Calculated properties

compound  symmetry  method  remark  total magnetic moment per atom [Bohr magnetons per atom]  measured
kagome Fe₃Sn₂  -  DFT-PBE  -  1.23  net moment 1.18 μB/atom (roughly, at 5 K)
F₄MnRb₂  I4̄2m  r2SCAN+U  -  0.71  -
SbTe  P3̄m1  vdW-DF-cx  -  0.00  -
CsFeO₄Ti  Pmma  DFT (r2SCAN)  -  0.00  -
Sr4Cd3Si5  P-6m2  DFT (r2SCAN)  -  0.00  -
Al₂RaTe₄  Fddd  r2SCAN+rVV10  -  0.00  -
CaOsSn₄  I4/mcm  DFT (r2SCAN)  -  0.00  -
LiS₂Y  R3̄m  DFT-PBE  -  0.00  -
Mn₂O₆Rh  C2/m  DFT (LDA)  -  0.00  -
Cr₂O₆Os  P4₂/mnm  DFT (r2SCAN)  -  0.00  -
CPt₃Zr₅  P6₃/mcm  DFT (r2SCAN)  -  0.00  -
Mn4Pd6Hg5B4  Immm  DFT (r2SCAN)  the magnetic order is undecided  0.00  -
LiNaSe  P4/nmm  DFT (r2SCAN)  -  0.00  -
rock-salt SrO  Fm-3m  DFT-PBE  -  0.00  -
AuNTm₃  Cmcm  DFT (r2SCAN)  4f moments left out  0.19  -
BeCa₂PdPt₂  Pbcm  DFT (r2SCAN)  -  0.00  -
P₂S₆Sn  R3  rev-vdW-DF2  -  0.00  -
Li₂O₅Si₂  P1  DFT-PBEsol  -  0.00  -
CaNa₂O₄Pb  P2/c  DFT (r2SCAN)  -  0.00  -
Ag₂Se₄SiSr  I4̄2m  hybrid DFT (HSE06)  -  0.00  -
Ag₂CsF₆  Aea2  DFT (r2SCAN)  -  0.00  -
I₂LaO₂Y  P2₁/m  HSE06+D3  -  0.00  -
CuGd₁₁S₁₅Si  P1  DFT (r2SCAN)  the magnetic order is undecided  0.25  -
CaF₃Li  R3c  DFT (r2SCAN)  -  0.00  -
Co₂LaY₄  C2/c  DFT-PBE  -  0.00  -
Ge₃Hg₆Se₁₁  P1  DFT (r2SCAN)  -  0.00  -
Br₂Cl₃PtRb₂  I4/mmm  r2SCAN+rVV10  -  0.00  -
Y2BeSi3  P6/mmm  DFT (r2SCAN)  -  0.00  -
Li2HfN2  P63mc  DFT (r2SCAN)  -  0.00  -
Br₂Co  Pnnm  r2SCAN+U  -  0.00  -
AuC₂FeO₆  P1̄  DFT (r2SCAN)  -  0.00  -
BF₃Ga₂O₃  R32  r2SCAN0  -  0.00  -